Computed values

formula	symmetry	system	method	remark	result	experiment
AgAu5Ga2Bi2	P3m1	-	OFR2	doubtful: it includes the strain energy of another functional's geometry	enthalpy of formation 0.01 eV/atom	-
ZnIn2SnO6	R3	-	DD-r2SCANH	-	calculated minimum direct energy gap 3.759 eV; optical transition energy (median) 10.99 eV	-
Cd4SSe2Te	I-42m	-	HSE06 hybrid DFT	-	enthalpy of formation -0.70 eV/atom	-
CaPtGa6	P4/mmm	-	r2SCAN meta-GGA	-	V/N 18.8 Å3/atom	-
ordered In0.25Ga0.75S	R3m	at 2 GPa	r2SCAN+D3(BJ)	-	dilatation ΔV/V -4.907 %	-
SiNH6F	R3m	at 2 GPa	PBEsol+D3	-	V/N 8.7 Å3/atom	-
Nb2Ga3Si	Fddd	-	SevenNet-0 (machine-learned potential)	-	Hill-averaged shear modulus GH 58.66 GPa; Young's modulus (Voigt–Reuss–Hill average) 158.1 GPa; ν_VRH 0.348; polycrystalline longitudinal elastic wave velocity vl 5.882 km/s; polycrystalline shear wave velocity 2.842 km/s; Debye characteristic temperature from elastic data 376.5 K	-
Sr2FeTaO6	P4/mmm	+1% biaxial strain in the (001) plane	vdW-DF-cx	-	V/N 12.5 Å3/atom	unstrained Sr2FeTaO6 (P21/c): volume 12.57 Å³/atom (diffraction)